* tetragonal lead titanium oxide in #99, -1.2% uniaxial strain along [100]: DSH theoretical VBM–CBM gap 3.64 eV
* Y2C3N6 in C2/m: DD-RSH-CAM+SOC theoretical VBM–CBM gap 4.57 eV
* zincblende zinc(II) selenide in #216, +1% uniaxial strain along [110], other dimensions held: SCAN theoretical VBM–CBM gap 1.79 eV [expt.: unstrained ZnSe (sphalerite, F-43m): band gap = 2.58 eV (at Γ)]
* Rb2CsI3 in #164: HSE06 theoretical VBM–CBM gap 4.80 eV
* Co2P2SeS in P21: LDA (VWN) theoretical VBM–CBM gap 0.93 eV
* AgPdSc in #107: HISS theoretical VBM–CBM gap 0.00 eV
* CrWZr4 in #123, on the lattice of Ta4WCr: LAK theoretical VBM–CBM gap 0.00 eV
* Cs2MnI5Br in I4mm: PBEsol+DMFT theoretical VBM–CBM gap 0.41 eV
* CuGePS in R3m, +2.25% shear strain between [1-100] and [11-20]: HSE06 (remark: doubtful) theoretical VBM–CBM gap 0.52 eV
* Li2SrGeS2Se2 in #5: rev-vdW-DF2 theoretical VBM–CBM gap 1.43 eV
* ZrLa2MgO6 in #12: PBEsol theoretical VBM–CBM gap 4.20 eV
* CuAu-ordered CuAlSe2 in P-4m2: N12-SX theoretical VBM–CBM gap 2.00 eV [expt.: CuAlSe2 (I-42d): band gap = 2.67 eV (295 K)]
* Ac2SeSBr2 in #115, +1% biaxial strain in the (001) plane: HSE06 theoretical VBM–CBM gap 3.86 eV
* In5AlSb6 in P3m1: HISS theoretical VBM–CBM gap 0.99 eV
* TiSnHf2O8 in #35: LAK theoretical VBM–CBM gap 3.02 eV
* Cu2MgSiTe3Se in #8: LDA theoretical VBM–CBM gap 0.62 eV
* barium hexafluoronickelate(IV) (BaNiF6) in #166, -1% uniaxial strain along [1-100]: optB88-vdW theoretical VBM–CBM gap 1.54 eV
* SnCu2Ni2 in #107: vdW-DF-cx theoretical VBM–CBM gap 0.00 eV
* CdBeSe2 in #115, +1% biaxial strain in the (001) plane, other dimensions held: B3PW91 theoretical VBM–CBM gap 2.77 eV
* NiTa8Si3 in #89: HSE06 theoretical VBM–CBM gap 0.00 eV
* CdMg5Te6 in #157: TPSS theoretical VBM–CBM gap 2.38 eV
* In2SSe2 in Cm: HSE12s theoretical VBM–CBM gap 1.88 eV
* BiCaS2Br in #12, +3% biaxial strain in the (010) plane, other dimensions held: GW (G0W0@PBE) theoretical VBM–CBM gap 3.02 eV
* Sc2SiTe in #166: r²SCAN theoretical VBM–CBM gap 0.00 eV
* Zn2SO in #6: HSE06 theoretical VBM–CBM gap 2.17 eV [expt.: ZnO0.5S0.5 (alloy): band gap = 2.6 eV (film)]
* InScYN3 in #156: SG4 theoretical VBM–CBM gap 1.09 eV
* Al3GaN4 in #115, +2% biaxial strain in the (100) plane: optB88-vdW theoretical VBM–CBM gap 3.23 eV [expt.: Al0.75Ga0.25N (alloy, wurtzite, P63mc): band gap = 5.25 eV (film, 300 K, deep-UV photoluminescence)]
* CSi11 in #156: LDA theoretical VBM–CBM gap 0.00 eV
* Al2YCNO in #166, on the lattice of ScAl2CNO: HSE06 theoretical VBM–CBM gap 0.78 eV
* SiGe7 in #115, at 8 GPa: DD-RSH-CAM theoretical VBM–CBM gap 0.72 eV
* LiBiTi2O6 in P4mm: HSE06 theoretical VBM–CBM gap 3.98 eV
* Cu3Nb2 in #71, on the lattice of Nb2Pd3: HSEsol theoretical VBM–CBM gap 0.00 eV